crystal  space group  case  functional  result  experiment
MgZn4O5  R3m  -  LDA  theoretical bandgap energy 0.9 eV  Zn0.8Mg0.2O (alloy, wurtzite, P63mc): optical gap = 3.75 eV (film, 300 K, nominal composition, Mg fraction 0.1725 by EDX, Tauc plot of absorption)
tetragonal Co8Nb3Ta  P-4m2  -  r2SCAN  density of states within about 0.4 eV of the Fermi energy 1.329 states/eV per atom  -
rhombohedral CoBiSr3O6  R-3c  -  PBE+U  formation energy per atom -2.4 eV/atom  -
trigonal Ni3Fe2  P-3m1  -4.5% biaxial strain in the (0001) plane  PBE  unit-cell edge length a 2.396 Å; lattice constant c 20.81 Å; crystal density 9.238 g/cm^3; mean NN distance 2.390 Å; minimum distance from Ni to its nearest neighbors 2.396 Å; largest Ni–ligand distance in the first coordination shell 2.526 Å  -
tetragonal Ti2CaBaO6  P4/mmm  -0.8% biaxial strain in the (110) plane  SevenNet-l3i5+D3(BJ) (machine-learned potential)  average volume per atom 12 Å3/atom  -
trigonal Nb2CN  P3m1  -  PBEsol  density of states within about 0.4 eV of the Fermi energy 0.394 states/eV per atom; energy measured from that of the P-3m1 ordering with an unlike-pair fraction of 8% -15.56 meV/atom  -
orthorhombic NbSe2F  Amm2  -  PBE  formation energy per atom -1.2 eV/atom  -
Na3SbS4  P-421c  at 3 GPa  HSE06@PBE  theoretical Eg^dir 2.915 eV  -
hexagonal HgS  P63mc  -2% uniaxial strain along [11-20]  Stillinger-Weber (force field)  average volume per atom 25 Å3/atom  unstrained HgS (F-43m): volume = 25.05 Å³/atom (diffraction)
Zr3Ge3N8  R-3m  -  HSE06@PBE  theoretical bandgap energy 2.4 eV  -
α-quartz SiO2  P3121  -  PBEsol+D3  ΔE (vs. P41212 phase) -22.05 meV/atom  -
cubic Co4CrTi  F-43m  -  PBE  unit-cell edge length a 6.633 Å; crystal density 7.639 g/cm^3; mean NN distance 2.474 Å; minimum distance from Cr to its nearest neighbors 2.749 Å; largest Cr–ligand distance in the first coordination shell 2.872 Å  -
SiGe  R-3m  +3% uniaxial strain along [11-20]  HSE06@PBE  theoretical Eg^dir 0.788 eV  -
Pd7Ga3  C2/m  -3% biaxial strain in the (001) plane, other dimensions held  r2SCAN  mean NN distance 2.482 Å; minimum distance from Ga to its nearest neighbors 2.456 Å; largest Ga–ligand distance in the first coordination shell 2.938 Å  -
Ba6SiGeO10  I-42m  +1% biaxial strain in the (110) plane  GLLB-SC  electron effective mass 0.55 m₀  -
tetragonal InLiO2  I41/amd  +2.4% biaxial strain in the (001) plane  RPBE  average volume per atom 12 Å3/atom  -